DFT results

With rev-vdW-DF2, we obtain for TiMo2ReTe8 [P-6m2] a volume of 26.1 Å³/atom.

With PET-MAD-S 1.6+D3(BJ) (machine-learned potential), we obtain for ordered Hf0.5Zr0.5Ge0.5Si0.5O4 [I-4] (ε_[100] = +2.25%, uniaxial) a volume of 10.1 Å³/atom.

Calculations on CdZnGe [P-6m2] (under 8 GPa pressure) with DFT (PBE) yield a volume of 17.6 Å³/atom.

Calculations on SrAl2B2O7 [R32] with MACE-MPA-0+D3(BJ) (machine-learned potential) yield a volume of 14.1 Å³/atom. In experiments on SrAl2B2O7 (R32), the volume is 13.84 Å³/atom (diffraction).

With DFT-LDA, we obtain for Ca2SbTaO6 [I4/m] a volume of 13.2 Å³/atom.

Calculations on Co6PdNi [Pm] (-3% biaxial strain parallel to (001)) with DFT (PBEsol) yield a volume of 10.5 Å³/atom.

With r2SCAN meta-GGA, we obtain for AgGaSeTe [Cm] (ε_[001] = -1.6%, uniaxial) a volume of 23.3 Å³/atom.

Calculations on La2InFeO6 [R-3] with MACE-MPA-0 (machine-learned potential) yield a volume of 13.4 Å³/atom.